Nd2Co2SiC (Immm): calculated and measured properties

Volume. Experiment gives 17.99 Å³/atom (296 K, diffraction). Calculations give 17.81 Å³/atom with PBE and 17.74 Å³/atom with r2SCAN.